Computed values

Calculations on Li2GeTe3 in Cc with HSE12 yield a calculated band gap of 1.29 eV.
Calculations on Gd3Sn7 in Cmmm with HSE06 hybrid DFT yield a calculated band gap of 0.00 eV.
With HSE06 hybrid DFT, we obtain for lead metastannate (PbSnO3) in I4/m (external pressure of 5 GPa) a calculated band gap of 2.66 eV. Experimentally, PbSnO3 (Fd-3m) at ambient pressure has a band gap of 2.8 eV (powder, UV-vis diffuse reflectance).
Calculations on C8H4N2Se2 in P2_1/c (same cell size and shape as C8H4N2S2) with DD-r2SCANH yield a calculated band gap of 4.64 eV.